First-principles data

trigonal Sn$_2$Ge$_5$Si$_5$ (space group P3m1), neutral Ge vacancy ($\mathrm{V_{Ge}}$) (site 5 of 5), supercell of 36 atoms by GGA-PBE (remark: doubtful: the moment doesn't fit the electron count, so bands are partly filled on this k-mesh) → net magnetic moment of the simulation cell (spin only) 0.667 μB, max. atomic spin moment m$_s$ 0.056 μB
hexagonal LaHg$_2$(11$\bar{2}$0) surface (space group P6/mmm), 12.5 Å thick film by GGA-PBEsol → electronic density of states near the Fermi level (within about 0.2 eV) 0.881 states/eV per atom
rhombohedral Hf$_2$N$_2$ClBr (space group R3m) by MACE-MPA-0+D3(BJ) (machine-learned potential) → formation energy per atom -2.0 eV atom⁻¹
trigonal Mo$_2$S$_3$Se (space group P3m1) by GFN1-xTB (tight binding) (remark: doubtful: it relaxed to a cell whose proportions differ from the given one's by over 8%) → computed max. energy gap near E$_F$ 0.752 eV, computed energy of the lowest unoccupied state relative to the highest occupied state 0.752 eV [lab value: Mo2S3Se (alloy, P63/mmc): optical gap = 1.79 eV (1 layer, photoluminescence)]
rhombohedral CdScInO$_4$(11$\bar{2}$0) surface (space group R3m), 3.5 Å thick film by GGA-PBE → ionization potential (IP) 6.0 eV
monoclinic FeTeO$_4$F (space group C2/c) by SevenNet-0 (machine-learned potential) (remark: not the ground state) → arithmetic mean of the Voigt and Reuss shear moduli 25.51 GPa, E$_{VRH}$ 64.24 GPa, isotropic Poisson ratio (VRH) 0.259, aggregate compressional wave velocity V$_P$ 4.296 km s⁻¹, polycrystalline shear wave velocity 2.450 km s⁻¹, Debye characteristic temperature from elastic data 329.6 K
monoclinic GeSn$_3$Si$_2$N$_8$ (space group Pm) by GGA-PBE → alloy formation enthalpy from the Pm parent compounds GeSi$_5$N$_8$ and GeSn$_5$N$_8$ 69.65 meV atom⁻¹
tetragonal Ge$_5$SiN$_8$ (space group I$\bar{4}$), neutral interstitial H atom ($\mathrm{H_{i}}$), 28-atom supercell, referenced to the pure elements by LDA → formation enthalpy 1.7 eV
cubic titanium orthosilicate (space group F$\bar{4}$3m) by AM05 → ⟨ε$_∞$⟩ 2.599, long-wavelength refractive index n$_∞$ averaged over polarisation directions 1.612, n$_e$ − n$_o$ 0.000
orthorhombic Zn$_5$S$_3$SeTe (space group Imm2) by Stillinger-Weber (force field) → volume per atom 22 A^3/atom
LiInSe2 (space group Pna21) by r²SCAN → volume per atom 26 A^3/atom
rhombohedral RuCuAl$_4$ (space group R$\bar{3}$m), Zn atom occupying an Al lattice site ($\mathrm{Zn_{Al}}$) (10-fold site), 6.25% Zn-doped by GGA-PBEsol → electronic density of states near the Fermi level (within about 0.4 eV) 0.393 states/eV per atom
cubic LiYCu$_4$ (space group F$\bar{4}$3m), Cd atom occupying a Cu lattice site ($\mathrm{Cd_{Cu}}$), 1 out of 16 by GGA-PBEsol → electronic density of states near the Fermi level (within about 0.4 eV) 0.495 states/eV per atom
rhombohedral Hf$_3$ZrCN$_3$ (space group R3m), Se atom occupying a C lattice site ($\mathrm{Se_{C}}$), 1 out of 4 by GGA-PBEsol → length of lattice vector a 3.254 Å, length of lattice vector c 31.70 Å, average of the 6 shortest interatomic distances from the doping site 2.493 Å, change in cell volume per atom 3.406 %
MoReS4 (space group Pmma), sheet, 1 layer by rev-vdW-DF2 → formation energy per atom -0.7 eV atom⁻¹
beta-H$_2$NiO$_2$, 2D sheet, N = 2 layers by PW91 → ionization potential (IP) 2.4 eV
monoclinic NbWS$_4$ (space group Pm), 2D sheet, thickness 1 layer by LDA → WF 6.1 eV
rhombohedral CdSnPAs(11$\bar{2}$0) surface (space group R3m), 8.5 Å thick film by optB88-vdW → surface energy 0.5 J/m²
Hf2CN (space group R-3m), (11-20) surface, 4.8 Å film by GGA-PBEsol → surface energy 3.7 J/m²
KBiS2, (11-20) film, about 10 Å thick, with Ag for the outermost K by GGA-PBEsol → computed bandgap 0.7 eV
cubic CaHfIrZn(110) surface (space group F$\bar{4}$3m), 9.4 Å thick film by RPBE → electronic density of states near the Fermi level (within about 0.2 eV) 0.898 states/eV per atom
pseudobrookite magnesium dititanate(001) surface, 15.2 Å thick film by WC → computed direct gap E$_g$,dir 2.436 eV [lab value: bulk MgTi2O5 (pseudobrookite, Cmcm): band gap = 3.4 eV]
trigonal HfTi$_2$N$_3$ (space group P$\bar{3}$m1), Mo atom occupying a Ti lattice site ($\mathrm{Mo_{Ti}}$), 25% Mo-doped by GGA-PBE → electronic density of states near the Fermi level (within about 0.4 eV) 0.447 states/eV per atom
indium(II) sulfide, 2D sheet by PBE+D4 → computed max. energy gap near E$_F$ 1.833 eV, computed energy of the lowest unoccupied state relative to the highest occupied state 1.833 eV